| formula | space group | system | theory | remark | result | measured |
|---|---|---|---|---|---|---|
| Mo2NbS6 | Cm, monoclinic | - | vdW-DF | - | theoretical energy gap 0.00 eV | - |
| AuCu3-type LaPd3 | - | - | PBEsol | doubtful | average DOS within approximately ±0.4 eV of the Fermi level 0.244 states/eV per atom | - |
| damiaoite (In2Pt) | - | (1 1 1) surface, 14.9 Å slab | PBE | - | average DOS within approximately ±0.2 eV of the Fermi level 0.420 states/eV per atom | - |
| C5Si | P3m1, trigonal | neutral interstitial carbon, biaxial ε∥ = +0.75% in (0001) ({111} in cubic indices), 54 atoms/cell, Si-rich chemical potentials | PBEsol | - | ΔEf 4.59 eV | - |
| Au4Mn | I4/m, tetragonal | (1 1 0) surface, 9.1 Å slab | PBEsol | - | average nearest-neighbor distance ⟨dNN⟩ 2.742 angstrom; distance between the top and bottom atomic planes of the slab 7.888 angstrom; min. internuclear distance 2.692 angstrom | - |
| ditungsten boride | I4/mcm, tetragonal | vanadium substitutional on tungsten, 1 out of 16 | r²SCAN+SOC | doubtful: it includes the strain energy of another functional's geometry | substitutional energy -0.81 eV | - |
| iron palladium | R-3m, rhombohedral | zinc substitutional on palladium, 1 out of 16 | PBE | - | average DOS within approximately ±0.4 eV of the Fermi level 0.959 states/eV per atom; spin polarisation of the electronic states near the Fermi level -64.15 %; total magnetic moment per cell 49.63 Bohr magnetons; highest spin magnetic moment among all atomic sites 2.905 Bohr magnetons | - |
| Mo3Te3Tl | P63/m, hexagonal | - | PBEsol | - | average volume per atom 25.0 Å³/atom | volume 25.20 Å³/atom (diffraction) |